- Hf4GaGeB2 (P-6m2), on the lattice of Hf4GaGeC2: r²SCAN C33 264.8 GPa, C44 111.0 GPa, Poisson's ratio (Voigt–Reuss–Hill average) 0.265, longitudinal acoustic velocity (polycrystalline average) 5.057 km s⁻¹, isotropic aggregate VS 2.861 km s⁻¹, elastic Debye temperature θD 375.8 K
- Rb2NaP (P6_3/mmc, #194): BLYP+D3(BJ) C33 27.06 GPa, C44 11.33 GPa, Poisson's ratio (Voigt–Reuss–Hill average) 0.242, longitudinal acoustic velocity (polycrystalline average) 3.357 km s⁻¹, isotropic aggregate VS 1.958 km s⁻¹, elastic Debye temperature θD 203.8 K
- Ti2HfC (P63/mmc): PBEsol C33 223.4 GPa, C44 49.35 GPa, Poisson's ratio (Voigt–Reuss–Hill average) 0.288, longitudinal acoustic velocity (polycrystalline average) 5.369 km s⁻¹, isotropic aggregate VS 2.927 km s⁻¹, elastic Debye temperature θD 395.0 K
- ZrNiAuSi2 (I-4m2, #119), on the lattice of ZrNiCuSi2: r²SCAN C33 407.8 GPa, C44 100.8 GPa, Poisson's ratio (Voigt–Reuss–Hill average) 0.345, longitudinal acoustic velocity (polycrystalline average) 6.227 km s⁻¹, isotropic aggregate VS 3.029 km s⁻¹, elastic Debye temperature θD 421.8 K
- Ca2SeF2 (P-3m1, #164), on the lattice of Ca2SF2: PBEsol C33 153.8 GPa, C44 53.78 GPa, Poisson's ratio (Voigt–Reuss–Hill average) 0.288, longitudinal acoustic velocity (polycrystalline average) 6.069 km s⁻¹, isotropic aggregate VS 3.311 km s⁻¹, elastic Debye temperature θD 428.0 K
- LaGeNbO6 (P-31c): HSE06 C33 189.1 GPa, C44 56.71 GPa, Poisson's ratio (Voigt–Reuss–Hill average) 0.328, longitudinal acoustic velocity (polycrystalline average) 6.472 km s⁻¹, isotropic aggregate VS 3.272 km s⁻¹, elastic Debye temperature θD 462.6 K
- SrY2F8 (P4/mmm, #123): PBEsol C33 107.9 GPa, C44 30.40 GPa, Poisson's ratio (Voigt–Reuss–Hill average) 0.268, longitudinal acoustic velocity (polycrystalline average) 5.492 km s⁻¹, isotropic aggregate VS 3.094 km s⁻¹, elastic Debye temperature θD 413.8 K
- Na2ThSb2 (P-3m1, #164): HSE06 C33 52.03 GPa, C44 22.65 GPa, Poisson's ratio (Voigt–Reuss–Hill average) 0.255, longitudinal acoustic velocity (polycrystalline average) 3.487 km s⁻¹, isotropic aggregate VS 1.998 km s⁻¹, elastic Debye temperature θD 209.2 K
- YbAg2P2 (P-3m1, #164): PBEsol C33 121.7 GPa, C44 39.87 GPa, Poisson's ratio (Voigt–Reuss–Hill average) 0.321, longitudinal acoustic velocity (polycrystalline average) 4.152 km s⁻¹, isotropic aggregate VS 2.134 km s⁻¹, elastic Debye temperature θD 268.1 K
- Ta5CoSi2 (P-4m2, #115), on the lattice of V5CoSi2: r²SCAN C33 912.3 GPa, C44 140.7 GPa, Poisson's ratio (Voigt–Reuss–Hill average) 0.329, longitudinal acoustic velocity (polycrystalline average) 6.707 km s⁻¹, isotropic aggregate VS 3.385 km s⁻¹, elastic Debye temperature θD 489.9 K
- NaLaIn2Cl6 (R3, #146): PBEsol C33 14.77 GPa, C44 6.13 GPa, Poisson's ratio (Voigt–Reuss–Hill average) 0.366, longitudinal acoustic velocity (polycrystalline average) 2.612 km s⁻¹, isotropic aggregate VS 1.200 km s⁻¹, elastic Debye temperature θD 128.5 K
- AlB4N5 (I-4): GFN1-xTB (tight binding) C33 534.1 GPa, C44 261.2 GPa, Poisson's ratio (Voigt–Reuss–Hill average) 0.207, empirical Vickers hardness estimate 32.84 GPa, longitudinal acoustic velocity (polycrystalline average) 13.19 km s⁻¹, isotropic aggregate VS 8.021 km s⁻¹
- Mg4IrNiIn2 (P-6m2, #187): PBEsol C33 123.1 GPa, C44 25.87 GPa, Poisson's ratio (Voigt–Reuss–Hill average) 0.335, longitudinal acoustic velocity (polycrystalline average) 4.374 km s⁻¹, isotropic aggregate VS 2.180 km s⁻¹, elastic Debye temperature θD 274.4 K
- PtCu6 (R-3, #148): PBEsol C33 304.5 GPa, C44 47.66 GPa, Poisson's ratio (Voigt–Reuss–Hill average) 0.359, longitudinal acoustic velocity (polycrystalline average) 4.765 km s⁻¹, isotropic aggregate VS 2.236 km s⁻¹, elastic Debye temperature θD 327.8 K
- Sc2O3 (P6_3/mmc, #194): r²SCAN C33 254.3 GPa, C44 82.92 GPa, Poisson's ratio (Voigt–Reuss–Hill average) 0.317, longitudinal acoustic velocity (polycrystalline average) 8.584 km s⁻¹, isotropic aggregate VS 4.440 km s⁻¹, elastic Debye temperature θD 640.0 K; vs expt.: Sc2O3 (Ia-3): Poisson's ratio = 0.288 (polycrystal, 99.8% dense, ultrasonic pulse-echo), longitudinal speed of sound = 8.8 km/s (at room temperature, by ultrasonic pulse-echo, on a polycrystal), transverse speed of sound = 4.801 km/s (polycrystal, 99.8% dense, ultrasonic pulse-echo)
- Ti5MnRh4 (P4/mmm, #123): PBEsol C33 297.5 GPa, C44 56.67 GPa, Poisson's ratio (Voigt–Reuss–Hill average) 0.358, longitudinal acoustic velocity (polycrystalline average) 5.941 km s⁻¹, isotropic aggregate VS 2.797 km s⁻¹, elastic Debye temperature θD 388.3 K
- W3Ir2Ni (P4/mmm, #123): HSE03 C33 520.9 GPa, C44 212.6 GPa, Poisson's ratio (Voigt–Reuss–Hill average) 0.274, longitudinal acoustic velocity (polycrystalline average) 5.437 km s⁻¹, isotropic aggregate VS 3.032 km s⁻¹, elastic Debye temperature θD 414.8 K
- W2GaC (P6_3/mmc, #194): r²SCAN C33 335.1 GPa, C44 146.3 GPa, Poisson's ratio (Voigt–Reuss–Hill average) 0.306, longitudinal acoustic velocity (polycrystalline average) 5.022 km s⁻¹, isotropic aggregate VS 2.652 km s⁻¹, elastic Debye temperature θD 373.2 K
- LaNbO4 (I4_1/amd, #141): HSE06 C33 254.6 GPa, C44 27.24 GPa, Poisson's ratio (Voigt–Reuss–Hill average) 0.364, longitudinal acoustic velocity (polycrystalline average) 5.716 km s⁻¹, isotropic aggregate VS 2.645 km s⁻¹, elastic Debye temperature θD 349.2 K
- Cu2AgSb (P4/mmm, #123): r²SCAN C33 138.5 GPa, C44 25.45 GPa, Poisson's ratio (Voigt–Reuss–Hill average) 0.387, longitudinal acoustic velocity (polycrystalline average) 3.932 km s⁻¹, isotropic aggregate VS 1.687 km s⁻¹, elastic Debye temperature θD 224.7 K
- Ni2Ga2Se5 (P-3m1, #164): r2SCAN+rVV10 C33 59.32 GPa, C44 13.17 GPa, Poisson's ratio (Voigt–Reuss–Hill average) 0.276
- SnTe (P6_3/mmc, #194): r²SCAN C33 82.17 GPa, C44 35.26 GPa, Poisson's ratio (Voigt–Reuss–Hill average) 0.281, longitudinal acoustic velocity (polycrystalline average) 3.307 km s⁻¹, isotropic aggregate VS 1.825 km s⁻¹, elastic Debye temperature θD 188.9 K; vs expt.: SnTe (Fm-3m): Poisson's ratio = 0.267 (isotropic average of measured elastic constants), longitudinal speed of sound = 3250 m/s (ultrasonic pulse echo), transverse speed of sound = 1750 m/s (ultrasonic pulse echo); SnTe (phase not stated): Debye temperature = 132 K (85 to 250 K, from 119Sn recoil-free fraction, Debye model, Mössbauer recoil-free fraction)
- NaLiWO4 (I-4, #82): PBEsol C33 36.93 GPa, C44 10.65 GPa, Poisson's ratio (Voigt–Reuss–Hill average) 0.379, longitudinal acoustic velocity (polycrystalline average) 3.198 km s⁻¹, isotropic aggregate VS 1.413 km s⁻¹, elastic Debye temperature θD 187.4 K
- α-cristobalite SiO2: BEEF-vdW C33 47.74 GPa, C44 71.49 GPa, Poisson's ratio (Voigt–Reuss–Hill average) -0.132, longitudinal acoustic velocity (polycrystalline average) 5.722 km s⁻¹, isotropic aggregate VS 4.275 km s⁻¹, elastic Debye temperature θD 561.4 K; vs expt.: C33 = 42.4 GPa (single crystal, Brillouin scattering), C44 = 67.2 GPa (single crystal, Brillouin scattering), Poisson's ratio = -0.16 (α-cristobalite, average over directions), Debye temperature = 475 K (cristobalite, low-temperature limit); SiO2 (amorphous, fused quartz): longitudinal speed of sound = 5.96 km/s (isotropic glass), transverse speed of sound = 3758 m/s, or 3.758 km/s (298 K)
- LaOs2Cd2C (P4/mmm, #123): LDA C33 218.2 GPa, C44 78.88 GPa, Poisson's ratio (Voigt–Reuss–Hill average) 0.282, longitudinal acoustic velocity (polycrystalline average) 4.929 km s⁻¹, isotropic aggregate VS 2.715 km s⁻¹, elastic Debye temperature θD 348.9 K
- InBi2Se4 (R-3m, #166): r2SCAN+rVV10 C33 42.11 GPa, C44 20.72 GPa, Poisson's ratio (Voigt–Reuss–Hill average) 0.340
- CuAlTiSe4 (I-4, #82): PBEsol C33 57.55 GPa, C44 20.47 GPa, median optical transition energy 2.820 eV, Poisson's ratio (Voigt–Reuss–Hill average) 0.309, longitudinal acoustic velocity (polycrystalline average) 3.485 km s⁻¹, isotropic aggregate VS 1.831 km s⁻¹
- TiGeO4 (I-4, #82), on the lattice of SiGeO4: vdW-DF2 C33 33.57 GPa, C44 6.29 GPa, Poisson's ratio (Voigt–Reuss–Hill average) 0.401, longitudinal acoustic velocity (polycrystalline average) 3.274 km s⁻¹, isotropic aggregate VS 1.333 km s⁻¹, elastic Debye temperature θD 178.7 K
- Sr3In2O5Se (P4/mmm, #123): r²SCAN C33 100.2 GPa, C44 18.03 GPa, Poisson's ratio (Voigt–Reuss–Hill average) 0.345, longitudinal acoustic velocity (polycrystalline average) 4.768 km s⁻¹, isotropic aggregate VS 2.320 km s⁻¹, elastic Debye temperature θD 298.8 K
- HfVSi (P4/nmm): r²SCAN C33 359.9 GPa, C44 118.3 GPa, Poisson's ratio (Voigt–Reuss–Hill average) 0.303
- ScRh4Ga3 (R-3m): HSE06 C33 337.0 GPa, C44 88.22 GPa, Poisson's ratio (Voigt–Reuss–Hill average) 0.303, longitudinal acoustic velocity (polycrystalline average) 5.673 km s⁻¹, isotropic aggregate VS 3.016 km s⁻¹, elastic Debye temperature θD 415.4 K
- Ca3GeO5 (I4/mcm, #140): r²SCAN C33 185.9 GPa, C44 68.32 GPa, Poisson's ratio (Voigt–Reuss–Hill average) 0.247, longitudinal acoustic velocity (polycrystalline average) 6.729 km s⁻¹, isotropic aggregate VS 3.901 km s⁻¹, elastic Debye temperature θD 550.6 K